| Formula | Space group | Case | Functional | Remark | Result | observed |
|---|---|---|---|---|---|---|
| LaMnCo4 | #65 | - | r²SCAN | - | max. atomic moment 3.73 Bohr magnetons; spontaneous magnetization 1.23 T; magnitude of the spin polarization at the Fermi level 60 %; energy of the lowest non-ferromagnetic order relative to the ferromagnetic state 86 meV per magnetic atom | - |
| calcium metavanadate | #12 | no spin | r²SCAN | - | K_0 62 GPa | CaV2O6 (C2/m): bulk modulus = 49.1 GPa (powder, high-pressure synchrotron X-ray diffraction) |
| Cd2CoO4 | #70 | - | r²SCAN+U | - | E_f -1.05 eV/atom | - |
| Li5MoAs3 | #2 | - | r²SCAN | - | net magnetization 0.00 μB per atom | - |
| Mg5CdBi4 | #160 | - | r²SCAN | - | atomic volume 29.0 Å³/atom | - |
| Li5OCl3 | #123 | - | r²SCAN | - | net magnetization 0.00 μB per atom | - |
| NaTaSe2 | #194 | - | r²SCAN | - | decomposition energy ΔE_d (compound minus competing phases) 15 meV atom⁻¹; crystal binding energy relative to isolated atoms 4.60 eV/atom | - |
| CsNbF3 | #221 | - | r²SCAN | - | density 5.34 g/cm3; decomposition energy ΔE_d (compound minus competing phases) 320 meV atom⁻¹; crystal binding energy relative to isolated atoms 4.58 eV/atom | - |
| Cu2WS4 | P-42m | - | HSE | - | theoretical band gap 2.17 eV | Cu2WS4 (I-42m): band gap = 2.1 eV (powder, diffuse reflectance) |
| Na2AgBr3 | #164 | - | optB86b-vdW | - | E_f -1.18 eV/atom | - |
| LiCaVO4 | Cc | - | r²SCAN+rVV10 | - | net magnetization 0.00 μB per atom | - |
| CoAu2Ga6 | I4/mmm | - | r²SCAN | - | density 9.27 g/cm3; decomposition energy ΔE_d (compound minus competing phases) 31 meV atom⁻¹; crystal binding energy relative to isolated atoms 3.36 eV/atom; density of states at the Fermi level 0.41 per eV per atom | - |
| Ag2Ba2MnO2Se2 | #139 | - | r²SCAN | - | atomic volume 20.4 Å³/atom | - |
| ScFeSi | #62 | - | GGA-PBE | - | theoretical band gap 0.00 eV | - |
| Hf2MoRe3 | #194 | - | GGA-PBE | - | density 15.92 g/cm3; crystal binding energy relative to isolated atoms 7.44 eV/atom; density of states at the Fermi level 0.90 per eV per atom | - |
| Zn2Fe3MoO8 | R-3m | - | r²SCAN+U | - | density 5.59 g/cm3; decomposition energy ΔE_d (compound minus competing phases) 2 meV atom⁻¹ | - |
| PrAl3C3 | P63/mmc | - | r²SCAN+rVV10 | 4f moments left out | net magnetization 0.00 μB per atom | - |
| KNbSe3 | Cmc21 | - | r²SCAN+rVV10 | - | E_f -1.09 eV/atom | - |
| KCO2F | Pnma | - | PBE0 | - | theoretical band gap 7.86 eV | - |
| Lu2MgSe4 | #91 | - | r²SCAN+rVV10 | - | K_0 52 GPa | - |
| Rb2CrF5 | Cmcm | - | r²SCAN | - | E_f -3.14 eV/atom | - |
| KRuO3 | #194 | - | r²SCANh | - | E_f -1.33 eV/atom | - |
| Ta2Co4RhIr | #123 | - | r²SCAN with spin-orbit coupling in second variation | - | orbital magnetic moment of the most magnetic atom (r2SCAN) 0.042 Bohr magnetons | - |
| Ni2Mo3O8 | P63mc | - | r²SCAN+U | - | E_f -1.67 eV/atom | - |